Computed values

compound, space group, case, experiment, theory, remark, result
MgSr2BaSi2O8, P-3m1, -, -, DFT-PBE, without LO-TO splitting, highest-frequency Γ mode without LO–TO splitting 968 cm⁻¹
Co2AlCu, P-6m2, on the lattice of Co2NiCu, -, DFT (LDA), -, magnetization M 0.18 μB/atom
Al2AgMn, P4/mmm, -, -, PW91, -, computed Eg 0.00 eV
Pb2HfTiO6, P4mm, -1.6% biaxial strain in the (110) plane, -, DFT-PBEsol, -, hole effective mass (harmonic mean over directions) 0.471 m0; total energy per atom referenced to zero strain 5.783 meV/atom; mean in-plane stress σ∥ (positive = tensile) -4.236 GPa
Ti2LaKSe6, P4/mmm, -, -, DFT-PBEsol, -, mean atomic volume 24.2 A^3/atom
Zr5HfN6, P2/m, -, -, PET-OMat-S (machine-learned potential), -, ΔHf -1.82 eV per atom
GaCuLa4O8, C2/m, -, -, SevenNet-0+D3(BJ) (machine-learned potential), -, ΔHf -2.84 eV per atom
ZnGeTi2O6, R3, -, -, DFT-PBE, -, computed Eg 1.58 eV
rock-salt lanthanum monotelluride, Fm-3m, -, "density = 6.68 g/cm³ (cubic, theoretical density), a = 6.435 Å", DFT-PBEsol, -, ρ 6.800 g cm⁻³; average distance from each atom to its closest neighbor 3.193 Å; a 6.385 Å; mean bond length between the Te site and its 6 nearest neighbours 3.193 Å
Zr3GeO8, I-42m, -, -, DFT-PBE, -, computed min. direct gap 4.164 eV
CuCo, Pm-3m, -, -, DFT-PBE, -, average DOS within approximately ±0.2 eV of the Fermi level 0.848 states/eV per atom; mean Fermi velocity ⟨vF⟩ 3.344 10⁵ m/s; spin polarization near the Fermi level -66.41 %; largest on-site spin moment 1.453 Bohr magnetons
InAlAsBi, Pmm2, -, -, DFT-PBE, without LO-TO splitting, highest-frequency Γ mode without LO–TO splitting 301 cm⁻¹